When Ga2NbTa in Pm, no. 6 is calculated with PET-MAD-S 1.6 (machine-learned potential), the volume is 16 Å³ per atom. We ran rVV10 on AlInS2Te in Cm, no. 8 and found that its volume is 27 Å³ per atom. We ran GGA-PBEsol on GaLuNi in P-6m2, no. 187 (fixed LaNiGa cell) and found that its magnetization M is 0.0 μB per atom. We ran GGA-PBEsol on Ga2MgSe4 in P-42m, no. 111 and found that its G_VRH is 19.57 GPa, its E_Hill is 50.57 GPa, its elastic modulus C11 is 62.66 GPa, its elastic modulus C12 is 45.19 GPa and its elastic modulus C13 is 26.84 GPa. When AlAsGa4P4 in Imm2, no. 44 is calculated with GGA-PBEsol, the volume is 21 Å³ per atom. When CaCu2AlS4 in I-42m is calculated with PBEsol+D3(BJ)+SOC (remark: doubtful: the average over energy may be far from the value at the Fermi level itself, and can even change the other way), the density of states N(E) averaged over approximately E_F ± 0.2 eV is 0.391 states/eV per atom. When Heusler Au2InY in Fm-3m, no. 225 is calculated with HSE, the frequency of the lowest Γ-point optical mode (negative values denote imaginary frequencies) is 66.02 1/cm. We ran r²SCAN+D3(BJ) on BaBi2O4 in C2/m, no. 12 (under biaxial strain of +1.2% in the (100) plane) and found that its total energy per atom referenced to zero strain is 1.298 meV per atom and its average in-plane stress (tensile positive) is 0.873 GPa. When VMo in Pm-3m is calculated with HSE, the density of states N(E) averaged over approximately E_F ± 0.4 eV is 0.677 states/eV per atom. We ran LDA (VWN) on RuTa3 in P4/mmm, no. 123 and found that its density of states N(E) averaged over approximately E_F ± 0.2 eV is 0.471 states/eV per atom and its mean Fermi speed is 5.298 10⁵ m/s. When V in Pm-3n is calculated with HSE, the density of states N(E) averaged over approximately E_F ± 0.4 eV is 0.778 states/eV per atom and the largest normal-mode wavenumber at the simulation cell's Brillouin-zone center is 364.1 1/cm. When Mg2Pd2Sc in P-3m1, no. 164 (fixed ScPd2In2 cell) is calculated with r²SCAN, the phonon contribution to the basal-plane electrical resistivity at 300 K is 15.44 μΩ-cm, the phonon-induced electrical resistivity in the c direction at 300 K is 15.05 μΩ-cm, the λ_ep is 0.339 and the electron MFP at 300 K is 8.638 nm. We ran PET-OMat-S (machine-learned potential) on SrNi2In2 in I4/mmm and found that its B_0 is 67 GPa. When AlGa3P2Sb2 in Pmm2, no. 25 is calculated with MACE-MPA-0 (machine-learned potential), the B_0 is 63 GPa. We ran B3LYP on GePt2SiTi2 in R3m, no. 160 and found that its volume is 18 Å³ per atom. When Zr3Pt2RuZn3 in P-62m is calculated with OFR2, the density of states N(E) averaged over approximately E_F ± 0.2 eV is 0.739 states/eV per atom. We ran PET-MAD-S 1.6 (machine-learned potential) on CsS2Y in R-3m, no. 166 and found that its volume is 29 Å³ per atom. When Sr4SeTe3 in Cmmm is calculated with rev-vdW-DF2 (remark: doubtful: it includes the strain energy of another functional's geometry), the formation enthalpy is -1.9 eV per atom. We ran r²SCAN on HfO4Pb2 in P42/mbc, no. 135 and found that its volume is 18 Å³ per atom. When MgTe in F-43m (+1.6% biaxial strain in the (001) plane) is calculated with GGA-PBEsol, the total energy per atom referenced to zero strain is 1.670 meV per atom and the average in-plane stress (tensile positive) is 0.499 GPa. Experiment gives unstrained PtV (P4/mmm) a volume of 14.08 Å³/atom (diffraction). We ran GGA-PBEsol on L10 PtV (under biaxial strain of +4.5% in the (100) plane) and found that its volume is 15 Å³ per atom. When AlGa6InN8 in P-42m, no. 111 is calculated with GGA-PBEsol, the calculated bandgap is 1.5 eV. When AsCa2Cu2Sb in Imma, no. 74 is calculated with SevenNet-l3i5 (machine-learned potential), the volume is 22 Å³ per atom. When AlBP2 in P-4m2, no. 115 (under biaxial strain of -0.5% in the (001) plane) is calculated with B3LYP, the calculated smallest valence-to-conduction band gap at the same k-point is 2.260 eV. When AlLi2O4Sc in I-42m, no. 121 is calculated with PET-OMAD-S (machine-learned potential) (remark: without LO-TO splitting), the ω_max(Γ) is 672 1/cm. We ran OFR2 on Mg4Pd2SnGe in P-6m2 and found that its formation enthalpy is -0.4 eV per atom. In experiments on unstrained HfO4Ti (Pbcn), the density is 7.21 g/cm³. When HfO4Ti in I41md, no. 109 (+3.6% uniaxial strain parallel to [001]) is calculated with HSE, the a-axis length is 6.589 angstrom, the c-axis length is 6.394 angstrom, the crystal density is 6.947 g cm⁻³, the nearest-neighbor distance averaged over all atoms is 1.974 angstrom, the minimum first-shell coordination distance d_min of O is 1.932 angstrom and the average transverse strain is -1.169 %. When BaO4Sr in Cmmm, no. 65 (under biaxial strain of -0.5% in the (100) plane) is calculated with r²SCAN+D4, the static dielectric constant κ is 18. We ran r²SCAN on Au2Hg2MgY in P-3m1, no. 164 and found that its frequency of the lowest Γ-point optical mode (negative values denote imaginary frequencies) is 32.57 1/cm. When Si2YZn2 in C2/m, no. 12 (fixed YAl2Si2 cell) is calculated with vdW-DF3-opt2, the density of states N(E) averaged over approximately E_F ± 0.2 eV is 0.309 states/eV per atom. We ran HSE on BaCu2Li in R3m, no. 160 and found that its B_0 is 28 GPa. We ran GGA-PBEsol on zinc blende SrTe and found that its total energy with respect to the NaCl-type structure is 341.4 meV per atom.